{"compound": "Ti₇Ag₃Al₄", "space_group": "No. 99", "method": "PBE", "ρ_calc [g/cm^3]": 5.479, "average nearest-neighbor distance ⟨dNN⟩ [Å]": 2.829, "cell length a [Å]": 2.857, "c-axis lattice parameter [Å]": 28.46, "average distance from the Ag site to its 12 nearest neighbors [Å]": 2.897}
{"compound": "WNbAlN₃", "space_group": "No. 190", "method": "PBE", "ρ_calc [g/cm^3]": 8.815, "average nearest-neighbor distance ⟨dNN⟩ [Å]": 1.952, "cell length a [Å]": 5.062, "c-axis lattice parameter [Å]": 5.870}
{"compound": "zinc-blende ZnS", "space_group": "F-43m", "system": "-2.4% biaxial strain in the (001) plane", "lab value": "unstrained ZnS (β (cubic), F-43m): density 4.1 g/cm³ (theoretical density)", "method": "PBE", "ρ_calc [g/cm^3]": 4.096, "average nearest-neighbor distance ⟨dNN⟩ [Å]": 2.342, "minimum distance from Zn to its nearest neighbors [Å]": 2.342, "distance from Zn to its farthest first-shell neighbor [Å]": 2.342, "strain perpendicular to the (001) plane [%]": 2.757}
{"compound": "GaAl₂N₃", "space_group": "No. 8", "system": "50% unlike-species pairs, Cm ordering", "method": "PBE", "ρ_calc [g/cm^3]": 4.168, "average nearest-neighbor distance ⟨dNN⟩ [Å]": 1.911, "cell length a [Å]": 11.57, "b-axis lattice constant [Å]": 3.158, "c-axis lattice parameter [Å]": 7.475, "lattice parameter β (conventional cell) [deg]": 104.9}
{"compound": "HfZr2O6", "space_group": "C2", "method": "PBE", "ρ_calc [g/cm^3]": 3.323, "average nearest-neighbor distance ⟨dNN⟩ [Å]": 1.959, "cell length a [Å]": 10.74, "b-axis lattice constant [Å]": 6.228, "c-axis lattice parameter [Å]": 6.825, "lattice parameter β (conventional cell) [deg]": 90.12}
{"compound": "V₃NbC₄", "space_group": "No. 65", "method": "r2SCAN", "ρ_calc [g/cm^3]": 6.382, "average nearest-neighbor distance ⟨dNN⟩ [Å]": 2.097, "cell length a [Å]": 5.995, "b-axis lattice constant [Å]": 8.481, "c-axis lattice parameter [Å]": 3.007, "average distance from the V site to its 6 nearest neighbors [Å]": 2.107}
{"compound": "potassium hexachlorotantalate(IV)", "space_group": "No. 225", "system": "[110] axis strained uniaxially by +1%", "lab value": "unstrained K2TaCl6 (phase not stated): density 3.017 g/cm³", "method": "r2SCAN", "ρ_calc [g/cm^3]": 3.245, "average nearest-neighbor distance ⟨dNN⟩ [Å]": 2.643, "minimum distance from K to its nearest neighbors [Å]": 3.488, "distance from K to its farthest first-shell neighbor [Å]": 3.525, "mean transverse strain ε_trans [%]": -0.278}
{"compound": "Pt₂Co₂SiTi₃", "space_group": "No. 6", "method": "PBEsol", "ρ_calc [g/cm^3]": 10.24, "average nearest-neighbor distance ⟨dNN⟩ [Å]": 2.389, "cell length a [Å]": 4.934, "b-axis lattice constant [Å]": 4.195, "c-axis lattice parameter [Å]": 5.371, "lattice parameter β (conventional cell) [deg]": 97.57}
{"compound": "MoO3", "space_group": "Cmcm", "lab value": "MoO3 (molybdite, Pnma): density 4.71 g/cm³ (299 K, X-ray density)", "method": "rev-vdW-DF2", "ρ_calc [g/cm^3]": 4.697, "average nearest-neighbor distance ⟨dNN⟩ [Å]": 1.802, "cell length a [Å]": 3.768, "b-axis lattice constant [Å]": 14.42, "c-axis lattice parameter [Å]": 3.747, "minimum pair distance r_min around Mo sites [Å]": 1.679}
{"compound": "ScInO₃", "space_group": "No. 12", "method": "PBEsol", "ρ_calc [g/cm^3]": 5.502, "average nearest-neighbor distance ⟨dNN⟩ [Å]": 2.047, "cell length a [Å]": 11.94, "b-axis lattice constant [Å]": 3.208, "c-axis lattice parameter [Å]": 6.812, "lattice parameter β (conventional cell) [deg]": 106.0}
{"compound": "gallium", "space_group": "No. 63", "lab value": "a = 2.9, b = 8.13, c = 3.17 Å (257 K, diffraction, on the paper's own axes); Ga (complex, Cmce): density 5.91 g/cm³ (298 K)", "method": "PBEsol", "ρ_calc [g/cm^3]": 6.379, "average nearest-neighbor distance ⟨dNN⟩ [Å]": 2.700, "cell length a [Å]": 2.762, "c-axis lattice parameter [Å]": 3.265, "minimum pair distance r_min around Ga sites [Å]": 2.700}
{"compound": "Sn2SSe", "space_group": "Pmm2", "method": "PBE", "ρ_calc [g/cm^3]": 5.380, "average nearest-neighbor distance ⟨dNN⟩ [Å]": 2.855, "cell length a [Å]": 4.195, "b-axis lattice constant [Å]": 5.971, "c-axis lattice parameter [Å]": 4.294, "average distance from the Sn site to its 6 nearest neighbors [Å]": 3.002}